First-principles data

[PBEsol] NaCl-type BaSe, P = 3 GPa: computed band gap = 1.71 eV; vs observed: BaSe (Fm-3m) at ambient pressure: band gap = 3.58 eV